DFT results

At the DFT (PBE) level, CaAl$_2$HfO$_6$ [#44] shows a length of lattice vector a of 5.271 Å, a b-axis lattice constant of 7.495 Å, a lattice constant c of 5.165 Å, a density of 5.998 g/cm3, a mean nearest-neighbour distance of 1.951 Å and a shortest bond length from Ca to its first coordination sphere of 2.200 Å.
According to DFT (PBE), Cs$_2$Al$_2$SO$_3$ [#166] (+0.75% (0001) biaxial strain) has a length of lattice vector a of 5.882 Å, a lattice constant c of 16.97 Å, a density of 3.917 g/cm3, a mean nearest-neighbour distance of 2.266 Å, a shortest bond length from S to its first coordination sphere of 2.368 Å and a maximum first-shell bond length around sulfur of 2.368 Å.
At the DFT (PBE) level, Sc3AlO6 [Cm] (+0.8% uniaxial strain along [010]) shows a length of lattice vector a of 11.41 Å, a b-axis lattice constant of 3.133 Å, a lattice constant c of 6.758 Å, a density of 3.686 g/cm3, a mean nearest-neighbour distance of 1.977 Å and a shortest bond length from O to its first coordination sphere of 1.846 Å.
According to DFT (PBE), YGaAlN$_3$ [#4] (+0.8% axial strain in the [010] direction) has a length of lattice vector a of 5.841 Å, a b-axis lattice constant of 5.266 Å, a lattice constant c of 5.896 Å, a density of 4.799 g/cm3, a mean nearest-neighbour distance of 1.973 Å and a shortest bond length from N to its first coordination sphere of 1.892 Å.
According to PBE+U, PbFe$_4$O$_7$ [#15] has a length of lattice vector a of 13.83 Å, a b-axis lattice constant of 9.544 Å, a lattice constant c of 5.847 Å and an interaxial angle β in the conventional cell of 105.3 deg.
According to DFT (PBE), ordered Ge$_{0.5}$Si$_{0.5}$O$_2$ [#4] (-0.75% (001) biaxial strain) has a length of lattice vector a of 5.041 Å, a b-axis lattice constant of 5.077 Å, a lattice constant c of 7.155 Å, a density of 2.987 g/cm3, a mean nearest-neighbour distance of 1.673 Å and a shortest bond length from Ge to its first coordination sphere of 1.754 Å.
At the DFT (PBE) level, CaMn2Sb2 [P-3m1] (at 6 GPa) shows a length of lattice vector a of 4.282 Å, a lattice constant c of 7.216 Å, a density of 5.702 g/cm3 and a mean nearest-neighbour distance of 2.679 Å. When CaMn2Sb2 (P-3m1) at ambient pressure is measured, a = 4.52, c = 7.456 Å (single crystal, 120 K, single-crystal XRD).
According to DFT (PBEsol), cesium telluride [#62] has a length of lattice vector a of 9.277 Å, a b-axis lattice constant of 5.723 Å, a lattice constant c of 11.40 Å, a density of 4.318 g/cm3 and a mean nearest-neighbour distance of 3.740 Å. As measured, Cs2Te (Pnma) has a = 9.512, b = 5.838, c = 11.748 Å (on the paper's own axes) and a density of 4.3 g/cm³ (pycnometric).